Computed values

DFT-LDA run on thortveitite-type scandium pyrogermanate, W_Sc, site fraction 1/8 finished: calculated largest energy gap near the Fermi level = 3.323 eV, calculated highest occupied to lowest unoccupied eigenvalue gap = 0.519 eV
DFT (PBEsol) run on bismuth niobate in No. 15, W_Nb, site fraction 1/4 (remark: doubtful: the moment doesn't fit the electron count, so bands are partly filled on this k-mesh) finished: calculated largest energy gap near the Fermi level = 2.252 eV, calculated highest occupied to lowest unoccupied eigenvalue gap = 0.000 eV; vs measured: undoped BiNbO4 (phase not stated): band gap = 3.5 eV
hybrid DFT (HSE06) run on Cd1 Mg1 O6 Zn4 in No. 6, V_O⁰ (site 5 of 6), simulation box of 24 atoms finished: calculated largest energy gap near the Fermi level = 1.940 eV, calculated highest occupied to lowest unoccupied eigenvalue gap = 1.940 eV
hybrid DFT (HSE06) run on In1 N3 Sc2 in No. 63 finished: calculated largest energy gap near the Fermi level = 1.758 eV, calculated highest occupied to lowest unoccupied eigenvalue gap = 1.758 eV
revPBE0 run on In7GaAs8 in I-4m2, Al substituting for In (site 3 of 3), 1 in 14 finished: calculated largest energy gap near the Fermi level = 1.158 eV, calculated highest occupied to lowest unoccupied eigenvalue gap = 1.158 eV
hybrid DFT (HSE06) run on Cd5 S8 Se2 Zn5 in No. 8, Bi_Se (site 2 of 2), site fraction 1/4 finished: calculated largest energy gap near the Fermi level = 0.558 eV, calculated highest occupied to lowest unoccupied eigenvalue gap = 0.000 eV
B3LYP run on Ga1 In3 Se4 in No. 25 finished: calculated largest energy gap near the Fermi level = 1.589 eV, calculated highest occupied to lowest unoccupied eigenvalue gap = 1.589 eV
GW (G0W0 from r2SCAN) run on beta-Al2TiO5 in Cmcm, Ru substituting for Al, 1 in 12 finished: calculated largest energy gap near the Fermi level = 2.149 eV, calculated highest occupied to lowest unoccupied eigenvalue gap = 2.149 eV
DFT (PBEsol) run on Pb2 S1 Te1 in No. 1 finished: calculated largest energy gap near the Fermi level = 0.467 eV, calculated highest occupied to lowest unoccupied eigenvalue gap = 0.467 eV
hybrid DFT (HSE06) run on Ni3 O7 Zn1 in No. 148, S_O (next to 3 Ni), site fraction 1/28 finished: calculated largest energy gap near the Fermi level = 2.376 eV, calculated highest occupied to lowest unoccupied eigenvalue gap = 2.376 eV
MS-PBEl run on Ag3 N1 O3 Se1 in No. 161, Pt_Ag, site fraction 1/12 finished: calculated largest energy gap near the Fermi level = 0.495 eV, calculated highest occupied to lowest unoccupied eigenvalue gap = 0.000 eV
r2SCAN+rVV10 run on Te2Br in Pnma finished: calculated largest energy gap near the Fermi level = 0.443 eV, calculated highest occupied to lowest unoccupied eigenvalue gap = 0.443 eV; vs measured: Te2Br (phase not stated): band gap = 0.6 eV (single crystal, electrical conductivity vs temperature)
hybrid DFT (HSE06) run on Al2 Ru1 in No. 70, Os_Ru, site fraction 1/8 (remark: doubtful: the step to a band edge, which was taken from another method's bands, may not hold here) finished: calculated largest energy gap near the Fermi level = 0.662 eV, calculated highest occupied to lowest unoccupied eigenvalue gap = 0.662 eV; vs measured: undoped Al2 Ru1 (Fddd): band gap = 0.3 eV (polycrystal, 95% dense, Arrhenius fit of resistivity above 500 K)
DD-r2SCANH run on SrGa2O4 in I-42d, neutral Sr vacancy, 28-atom cell (remark: doubtful: the run may have ended in a false, metastable or unconverged electronic or spin state) finished: calculated largest energy gap near the Fermi level = 3.902 eV, calculated highest occupied to lowest unoccupied eigenvalue gap = 0.000 eV; vs measured: undoped SrGa2O4 (phase not stated): optical gap = 4.7 eV (optical absorption)
DFT (r2SCAN) run on MgHg3Zn2Te6 in P3m1, Ga substituting for Hg (site 1 of 3), 1 in 9 finished: calculated largest energy gap near the Fermi level = 0.236 eV, calculated highest occupied to lowest unoccupied eigenvalue gap = 0.000 eV
hybrid DFT (HSE06) run on Cr1 F5 K2 O1 in No. 63, S_F (site 2 of 3), 5% S doping finished: calculated largest energy gap near the Fermi level = 2.304 eV, calculated highest occupied to lowest unoccupied eigenvalue gap = 2.304 eV, total magnetic moment per cell = 5 μB, largest local magnetic moment (spin contribution) = 2.517 μB
rVV10 run on Ga8 S2 Se3 Te3 in No. 8 finished: calculated largest energy gap near the Fermi level = 0.302 eV, calculated highest occupied to lowest unoccupied eigenvalue gap = 0.302 eV
MS0 run on wurtz-stannite Ag2CdSnS4, Ta_Sn, site fraction 1/4 finished: calculated largest energy gap near the Fermi level = 1.011 eV, calculated highest occupied to lowest unoccupied eigenvalue gap = 0.000 eV
hybrid DFT (HSE06) run on Ag3AuSe2 in R32 finished: calculated largest energy gap near the Fermi level = 0.619 eV, calculated highest occupied to lowest unoccupied eigenvalue gap = 0.619 eV; vs measured: Ag3AuSe2 (I4132): band gap = 0.9 eV (powder, diffuse reflectance)
DSH run on CaSnS2 in P4/nmm, Pb substituting for Sn, 1 in 8 finished: calculated largest energy gap near the Fermi level = 0.830 eV, calculated highest occupied to lowest unoccupied eigenvalue gap = 0.830 eV
DFT-LDA run on Pb3CdS2Te2 in Pm, Ag substituting for Cd, 1 in 4 finished: calculated largest energy gap near the Fermi level = 0.230 eV, calculated highest occupied to lowest unoccupied eigenvalue gap = 0.000 eV
HSE06+D3(BJ) run on Br2 Hf1 I2 in No. 13, V_Hf⁰, simulation box of 30 atoms finished: calculated largest energy gap near the Fermi level = 1.724 eV, calculated highest occupied to lowest unoccupied eigenvalue gap = 1.724 eV
revPBE0+SOC run on Bi2 K3 Na3 in No. 156, Cs_K (next to 4 Bi, 1 K and 6 Na), site fraction 1/12 (remark: doubtful: the k-mesh, or the interpolation on it, may be too coarse) finished: calculated largest energy gap near the Fermi level = 0.339 eV, calculated highest occupied to lowest unoccupied eigenvalue gap = 0.339 eV
hybrid DFT (HSE06) run on Pb2 Se1 Te1 in No. 6, Br_Te (site 2 of 3), site fraction 1/6 finished: calculated largest energy gap near the Fermi level = 0.748 eV, calculated highest occupied to lowest unoccupied eigenvalue gap = 0.000 eV; vs measured: undoped PbSe0.5Te0.5 (alloy, Fm-3m): band gap = 0.3 eV (300 K, optical gap)